Q: What does GW (G0W0@HSE06) give for Rb2SrZn2Se2S2 [Cm, no. 8]?
A: The theoretical band gap is 3.56 eV.

Task: estimate the HSE06 result for the (100) surface of GeS2 [Fdd2] (11.9 Å film) (remark: doubtful: the cells may differ in a second way, such as a distortion that only some of them made, so their differences needn't come from the stated change).
Answer: theoretical band gap 2.82 eV
As measured, bulk GeS2 (phase not stated) has a band gap of 3.4 eV.

Q: What does HISS give for a (11-20) slab of CsTlZn2Sb2 [P-3m1, no. 164] (11.3 Å film)?
A: The theoretical band gap is 1.00 eV.

Q: What does r2SCAN+rVV10 give for Ti3Ta2NbGe4 [Amm2, no. 38]?
A: The theoretical band gap is 0.00 eV.

Task: estimate the rev-vdW-DF2 result for CaPt2In [P6_3/mmc, no. 194].
Answer: theoretical band gap 0.00 eV

Task: estimate the DD-PBE0 result for ZrMnIrSi [F-43m, no. 216].
Answer: theoretical band gap 0.94 eV

Task: estimate the rev-vdW-DF2 result for a 2D sheet of Sn5S2Se8 [C2/m, no. 12] (1 layer).
Answer: theoretical band gap 0.73 eV
As measured, bulk SnS0.4Se1.6 (alloy, P-3m1) has an optical gap of 1.41 eV (300 K, piezoreflectance).

Q: What does HSE06 give for a (010) slab of MnFeB2 [Amm2, no. 38] (4.3 Å film)?
A: The theoretical band gap is 0.00 eV.

Task: estimate the HSE06 result for a (010) slab of Hf2O [Pnnm, no. 58] (8.5 Å film).
Answer: theoretical band gap 0.00 eV

Task: estimate the evGW0@r2SCAN result for MgHgZn2Te2Se2 [C2, no. 5].
Answer: theoretical band gap 2.02 eV

Task: estimate the HSE06 result for a (110) slab of IrCoGa2 [P4/mmm, no. 123] (8.3 Å film).
Answer: theoretical band gap 0.00 eV

Task: estimate the HSE06 result for the (100) surface of RbO4I [I41/a] (9.0 Å film) (remark: doubtful: two programs disagree under PBEsol).
Answer: theoretical band gap 4.15 eV

Q: What does HSE06 give for the (110) surface of Sc3Ru2Co [P4/mmm] (8.9 Å film)?
A: The theoretical band gap is 0.00 eV.

Q: What does r2SCAN give for a (0001) slab of Pu2TaRh9 [P-3m1, no. 164] (13.6 Å film)?
A: The theoretical band gap is 0.00 eV.

Task: estimate the PBEsol result for a (010) slab of VTaO4 [P2_1/c, no. 14] (7.0 Å film).
Answer: theoretical band gap 0.00 eV

Task: estimate the HISS result for Sc3RuGa2Al2Zn [Amm2].
Answer: theoretical band gap 0.00 eV

Task: estimate the r2SCAN result for VCrRu2 [P4/mmm, no. 123].
Answer: theoretical band gap 0.00 eV

Q: What does HSE06 give for the (101) surface of Zr3RuFe2 [P4/mmm] (6.0 Å film)?
A: The theoretical band gap is 0.00 eV.

Task: estimate the HSE06 result for a (010) slab of Sr2MgPt2Sn3 [Cm, no. 8] (6.6 Å film).
Answer: theoretical band gap 0.00 eV

Q: What does HSE06 give for a (11-20) slab of Zr4InSiC2 [P-6m2, no. 187] (6.6 Å film)?
A: The theoretical band gap is 0.00 eV.

Task: estimate the LDA result for vanadium ditelluride [R3m, no. 160].
Answer: theoretical band gap 0.00 eV

Q: What does HSE06 give for a (110) film of CoPt2Cu (about 8 Å thick, with Ir for the outermost Co)?
A: The theoretical band gap is 0.00 eV.

Q: What does TM give for the (11-20) surface of Y2GaTe [R-3m] (10.1 Å film)?
A: The theoretical band gap is 0.00 eV.

Q: What does r2SCAN give for a (100) slab of SrIr2In2 [P4/nmm, no. 129] (4.5 Å film)?
A: The theoretical band gap is 0.00 eV.

Q: What does HSE06 give for SrIr4Ga2Ge4 [I-42m, no. 121]?
A: The theoretical band gap is 0.36 eV.

Q: What does HISS give for the (010) surface of CoCu4Al5 [C2/m] (6.0 Å film)?
A: The theoretical band gap is 0.00 eV.

Q: What does HSE06 give for a (001) slab of Ti4CrN5 [I4/mmm, no. 139] (10.4 Å film) (remark: not the ground state)?
A: The theoretical band gap is 0.00 eV.

Q: What does LDA give for ZrNiGe [Pnma, no. 62]?
A: The theoretical band gap is 0.00 eV.

Task: estimate the HSE06+D3(BJ) result for SiGeS4 [P2_1, no. 4].
Answer: theoretical band gap 3.67 eV

Q: What does HSE12s give for a (10-10) slab of Rh2NiZn3 [P-3m1, no. 164] (10.8 Å film)?
A: The theoretical band gap is 0.00 eV.

Task: estimate the r2SCAN+SOC result for a (11-20) slab of Y3C [R-3m, no. 166] (5.3 Å film).
Answer: theoretical band gap 0.00 eV

Q: What does HSE06 give for a (11-20) slab of Pd6AuIn8 [R-3, no. 148] (7.8 Å film)?
A: The theoretical band gap is 0.00 eV.